Simulation summary

At the GGA-PBEsol level, Fe2InB2 in Cmmm (on the lattice of Fe2AlB2) (remark: without LO-TO splitting) shows a highest optical phonon frequency at Γ of 986 cm⁻¹. At the rVV10+SOC level, MgTlAsCl₆ in P312 shows a Debye temperature ΘD from the average sound velocity of 168.8 K. At the r2SCAN+SOC level, TiNb3B4 in Pmm2 shows a theoretical VBM–CBM gap of 0.0 eV. According to DD-RSH-CAM, KRb3Pd2H4 in Amm2 has a theoretical VBM–CBM gap of 2.3 eV. At the r2SCAN+SOC level, ZnGa2SiP4 in I-42m shows a formation energy from the elements of -0.5 eV per atom. According to LDA+U, Sc₂ZnSiO₆ in R3 (remark: doubtful) has a directionally averaged hole effective mass (harmonic mean) of 1.507 m0. According to vdW-DF3-opt2, CaHfGa in P4/nmm has a theoretical VBM–CBM gap of 0.0 eV. According to PET-MAD-S 1.6 (machine-learned potential), KLaSnF₆ in P3 has a second-order elastic constant C44 of 24.78 GPa, a ν (Hill average) of 0.320, a longitudinal wave velocity of the polycrystalline aggregate of 4.081 km/s, a transverse acoustic velocity vT in polycrystalline form of 2.098 km/s and a Debye temperature ΘD from the average sound velocity of 279.8 K. According to HSE, GdPt₅Al₂ in I4/mmm has a bulk elastic modulus of 185 GPa. According to HSE, CsKSbF₆ in P3m1 has a lowest q = 0 optical phonon frequency ν_opt (minus sign if imaginary) of 23.79 cm⁻¹. According to r2SCAN+rVV10, SnSH₂ in Cm (remark: doubtful: it relaxed to a cell whose proportions differ from the given one's by over 8%) has a lowest q = 0 optical phonon frequency ν_opt (minus sign if imaginary) of 66.45 cm⁻¹. At the r²SCAN level, caesium iodate in Pmn2₁ shows a cell volume per atom of 21 Å3/atom. In experiments on CsIO3 (R3m), the volume is 20.37 Å³/atom (296 K, diffraction). At the GGA-PBEsol level, Fr₂MgTe₂ in Ibam (remark: without LO-TO splitting) shows a highest optical phonon frequency at Γ of 271 cm⁻¹. At the r²SCAN level, Li₂BaSnTe₂Se₂ in Fmm2 shows a transverse acoustic velocity vT in polycrystalline form of 1.757 km/s and a Debye temperature ΘD from the average sound velocity of 186.5 K. At the GGA-PBEsol level, D022 niobium trialuminide shows a cell volume per atom of 16 Å3/atom. According to r²SCAN, lanthanum disulphide in C2/m has a cell volume per atom of 26 Å3/atom. As measured, LaS2 (Pnma) has a volume of 22.93 Å³/atom (diffraction).